Simulation summary

crystal	symmetry	system	theory	remark	theoretical energy gap [eV]	lab value
Sn3SiO8	R-3, rhombohedral	-	DFT-PBE	-	1.0	-
Ti2WSi2Ge4	C2, monoclinic	uniaxially strained by +1.6% along [010]	DFT (LDA)	-	0.0	-
MgZn2S3	Cm, monoclinic	Cm-type ordering	HSEsol	-	3.5	-
ScCu2InO4	C2/m, monoclinic	biaxially strained by -2.25% in the (001) plane	r²SCAN+D3(BJ)	-	1.6	-
cubic zinc sulphide	-	at 4 gigapascals	HSE06@PBE	-	3.4	ZnS (F-43m) at ambient pressure: band gap = 3.7 eV (295 K, optical transmission)
HfZr2NbO8	R-3m	-	DFT-PBE	-	0.0	-
KFeSSe	Cc, monoclinic	biaxially strained by +3.6% in the (001) plane	WC	not the ground state	0.0	-
silver metaphosphate (AgPO3)	Fd-3m, cubic	-	DFT (r2SCAN)	doubtful	1.3	-
BiAsSTe2	-	2D form	GLLB-SC	-	1.6	-
SnHgSeTe	Pmm2, orthorhombic	uniaxially strained by -1% along [001]	DFT (r2SCAN)	-	0.0	-
NiAs-type titanium(II) sulfide	-	uniaxially strained by +3% along [11-20]	DFT-PBE	-	0.0	-
NaAg2PS4	I-4, tetragonal	-	DFT (LDA)	-	1.4	-
GeSiC2	R3m	-	hybrid DFT (HSE06)	-	1.1	-
Sn2SSe	R-3m	-3% biaxial strain in the (10-10) plane, other dimensions held	DFT-PBE	-	0.0	-
Al2B2N3P	P-6m2, hexagonal	-	r²SCAN+rVV10	-	0.0	-
CdHgS2	R3m	-	PBE+D3(BJ)	-	0.2	-
ZrOs2	P6_3/mmc, hexagonal	at 4.5 gigapascals	DFT-PBEsol	-	0.0	ZrOs2 (C14, P63/mmc) at ambient pressure: band gap = 0 eV (a metal, no gap)
Cd2SeS	Pmn2_1, orthorhombic	biaxially strained by +1.5% in the (001) plane	DFT (r2SCAN)	-	1.2	-
Pt3Cd3Sn2	Pmm2, orthorhombic	biaxially strained by +1% in the (001) plane	DFT-PBE	-	0.0	-
KLaV2O6	P4/mmm, tetragonal	-	HSE03	-	0.0	-
magnesia (MgO)	P6_3mc, hexagonal	-	PBE0@PBE	-	5.8	MgO (magnesia, Fm-3m): band gap = 7.8 eV
Mo2S3Se	P3m1	-	HSE06@PBE	-	1.0	Mo2S3Se (alloy, P63/mmc): optical gap = 1.79 eV (1 layer, photoluminescence)
Hg2PbP2	Cmcm, orthorhombic	-	DFT-PBE	-	0.0	-
Ta2AsP	Imm2, orthorhombic	biaxially strained by +0.8% in the (100) plane	DFT-PBE	-	0.0	-
gallium(II) selenide (GaSe)	-	2D form, uniaxial strain of +1.5% parallel to the shortest primitive vector, no Poisson relaxation	HSE06@PBE	-	2.6	-
Sn4SSeTe2	Pm	+0.8% biaxial strain in the (001) plane	hybrid DFT (HSE06)	-	1.0	-
Na2TaNbO6	R3	-	DFT-PBE	-	2.7	-
MgGeO2	Pm, monoclinic	-	HSE06@PBE	-	2.2	-
Mg2Br3Cl	-	2D form	PBE0@PBE	-	5.5	-
molybdenum disulphide (MoS2)	-	2D form	DFT-PBE	-	1.6	-
Ca2HfSnO6	C2/m, monoclinic	-	vdW-DF-cx	-	3.6	-
RbCaInP2	P-4m2, tetragonal	+2.4% biaxial strain in (001), no Poisson relaxation	HSE06@PBE	-	1.4	-